Simulation summary

CsTlZrF6 (P312, #149) by r2SCAN meta-GGA -> lowest zone-centre optic mode frequency (negative when imaginary) -34.88 cm^-1, average high-frequency dielectric constant 2.140, directionally averaged long-wavelength refractive index 1.463, birefringence Δn (n_e − n_o) -0.079
In2Se (P-3m1) by r2SCAN meta-GGA -> lowest zone-centre optic mode frequency (negative when imaginary) 81.07 cm^-1
Ta2GaC (R3m, #160) by r2SCAN meta-GGA -> e-ph resistivity at 300 K (I ∥ ab) 11.60 uOhm cm, ρ_ph(300 K) along c 63.78 uOhm cm, EPC constant λ 0.370, mean free path l_e of conduction electrons at 300 K 8.735 nm
La2AuSi3 (P-6m2, #187) by PET-OMat-S (machine-learned potential) -> average volume per atom 23 A^3/atom
TiWCAs (P-6m2) by rVV10 -> formation energy -0.4 eV per atom
iron diantimonide (I4/mcm, #140) by HSEsol -> calculated E_gap 0.0 eV; vs experiment: FeSb2 (marcasite, Pnnm): band gap 0.03 eV (single crystal, electrical resistivity)
Ba2CaNbS6 (C2/m) by DFT (PBEsol) -> formation energy -1.6 eV per atom
Ba4Zn3Bi3 (Cm, #8) by DFT (PBEsol) -> calculated E_gap 0.0 eV
InGa2Al2As5 (Imm2, #44) by AM05 -> average volume per atom 24 A^3/atom
Ru3As2P10 (P1, #1) by HSE06 hybrid DFT -> formation energy -0.6 eV per atom
ordered MgSe0.5Te0.5 (P4/mmm, #123) by DFT (PBEsol) (remark: without LO-TO splitting) -> maximum zone-center phonon frequency (no LO-TO splitting) 245 cm^-1
Zr2VFe3 (R-3m) by r2SCAN meta-GGA (remark: doubtful) -> formation energy -0.2 eV per atom